compound; space group; system; functional; remark; result; lab value
ZrTiO4; Cmmm; -1.6% biaxial strain in the (100) plane; optB88-vdW; -; theoretical VBM–CBM gap 2.03 eV; unstrained ZrTiO4 (alloy, Pbcn): band gap = 3.65 eV (diffuse reflectance at room temperature)
arsenic telluride (As₂Te₃); -; 2D form; HSE06; -; valence band maximum below the vacuum level 4.99 eV; -
NbSiC₂; P3m1; -; r2SCAN; -; formation energy -0.07 eV atom⁻¹; -
ZrTaWSi6; P2; +1.5% uniaxial strain along [010]; PBE; -; electronic DOS in a window of about ±0.2 eV centered on the Fermi energy 0.308 states/eV per atom; -
ordered W₀.₅Mo₀.₅Se₂; P6̄m2; biaxial ε_∥ = +1%, (0001) plane; GLLB-SC; -; theoretical VBM–CBM gap 1.20 eV; W0.5Mo0.5Se2 (monolayer, P63/mmc): optical gap = 1.65 eV (monolayer, 12 K, photoluminescence)
Hf₃S₅Se; -; 2D form, +1.5% in-plane biaxial strain; HSE06; -; theoretical minimum direct band gap 2.648 eV; -
Cs2KYCl6; Fm-3m; -; LDA; doubtful; hole effective mass (harmonic mean over directions) 2.176 m_e; -
AlB₂As₃; P6̄m2; pressure: 0.5 GPa; PBE+D3(BJ); -; volume change -1.167 %; -
Pb₂SnSSe₂; Immm; -; PET-OMat-S (machine-learned potential); -; K_0 48 GPa; -
Al4P3As; Amm2; -; LDA; -; K_0 86 GPa; -
magnesium selenide (MgSe); P6₃mc; with the lattice vectors of MgS; LAK; -; hole effective mass (harmonic mean over directions) 0.684 m_e; -
Zn₂InAl₃O₈ (zinc indium aluminum oxide); R3̄m; -; LDA; -; electron effective mass 0.32 m_e; -
Ba₂TiVS₆ (barium titanium vanadium sulfide); P3̄m1; biaxial ε_∥ = -2%, (0001) plane; SevenNet-0 (machine-learned potential); -; mean atomic volume 22.4 Å³/atom; -
LaPb₂TaO₆ (lanthanum lead tantalum oxide); Amm2; -; SevenNet-l3i5 (machine-learned potential); -; minimum optical phonon frequency ω_min at the Γ point (imaginary modes negative) 10.40 1/cm; -
Sr₂HfTiO₆ (strontium hafnium titanium oxide); P4/mmm; -; LDA; doubtful: it includes the strain energy of another functional's geometry; formation energy -3.63 eV atom⁻¹; -
WTcO6; P4/mmm; -; PET-OMat-S (machine-learned potential); -; mean atomic volume 13.8 Å³/atom; -